r2SCAN predicts that NaAuTe in Cmcm has an electronic permittivity of 6.30, a lowest optical vibration at Γ of -21 cm⁻¹ and a highest vibration at Γ, with the longitudinal shift of 194 cm⁻¹.

r2SCAN predicts that InBH4 in F-43m has a formation energy of 0.0 eV per atom.

a learned potential, harmonic, on a structure that the potential relaxed and DFT didn't gives BaSnCl4 in Amm2 a lowest optical phonon at Γ (negative if imaginary) by a learned potential of 56 cm⁻¹, a highest phonon at Γ without the LO shift by a learned potential of 218 cm⁻¹, a lowest phonon among the waves that double the cell (negative if imaginary) by a learned potential of 29 cm⁻¹, a most imaginary phonon (negative, or 0 if there is none) by a learned potential of 0 cm⁻¹, a top of the phonon spectrum by a learned potential of 240 cm⁻¹ and a mean phonon frequency by a learned potential of 123 cm⁻¹.

HSE06 with spin-orbit coupling predicts that Ag2PbO2 in C2/c has a spin splitting at the conduction edge in HSE06 of 0.000 meV, a band gap with spin-orbit coupling in HSE06 of 2.17 eV, a spin splitting at the valence edge in HSE06 of 0.000 meV, a Rashba coefficient of the conduction edge in HSE06 of 0.00 eV Å, a Rashba coefficient of the valence edge in HSE06 of 0.00 eV Å and an excess of the least direct gap over the band gap with spin-orbit coupling in HSE06 of 0.39 eV.

r²SCAN+rVV10 gives Tl3TaO4 in Imm2 a largest Brillouin figure n⁷p²/ρv of 899.8 10⁻⁹ m² s/kg, a change of the mean refractive index with pressure of 47.17 10⁻³ per GPa, a largest stress-optic coefficient of 54.7 per TPa and a largest acousto-optic figure of merit for longitudinal sound of 244.67 10⁻¹⁵ s³/kg.

r2SCAN gives NbZnGa2 in P4/mmm a volume of 15 Å³ per atom.

r2SCAN predicts that LiMgVO4 in Cmcm has a volume of 11 Å³ per atom. Experiment gives it a volume of 10.80 Å³/atom (293 K, diffraction).

r2SCAN gives LiScMg2Sn2 in P-4m2 a magnetic moment of 0.0 μB per atom.

r²SCAN+rVV10 predicts that Mg2CdCl6 in P-31m has a formation energy of -2.0 eV per atom.

r²SCAN with independent particles and HSE06's gap predicts that Na3NbS4 in I-43m has an electronic permittivity by independent particles of 5.26, a spread of the onset of absorption between polarisations of 0.00 eV, a limiting solar efficiency of a film 500 nm thick of 8.6 % and an absorption coefficient at 589 nm of 0.00 per μm.

r²SCAN+rVV10 gives La2PdAs2 in P63/mmc a formation energy of -1.6 eV per atom.

r²SCAN+rVV10 gives AlGeS3 in R-3 a volume of 20 Å³ per atom.

r²SCAN+rVV10 predicts that SrS3 (strontium trisulfide) in P-42_1m has a density of 3.46 g/cm³, an energy above competing phases of 12 meV/atom and a cohesive energy of 4.03 eV/atom.

a learned potential, harmonic, on a structure that the potential relaxed and DFT didn't gives GeSb2O5 in C2/c a lowest optical phonon at Γ (negative if imaginary) by a learned potential of 26 cm⁻¹, a highest phonon at Γ without the LO shift by a learned potential of 905 cm⁻¹, a lowest phonon among the waves that double the cell (negative if imaginary) by a learned potential of 16 cm⁻¹ and a top of the phonon spectrum by a learned potential of 910 cm⁻¹.

r2SCAN gives CaPdCd2 in Cmcm a formation energy of -0.5 eV per atom.

isotropic Eliashberg theory in PBEsol predicts that MgZrHg6 in Fm-3m has a superconducting temperature by isotropic Eliashberg theory of 1.0 K.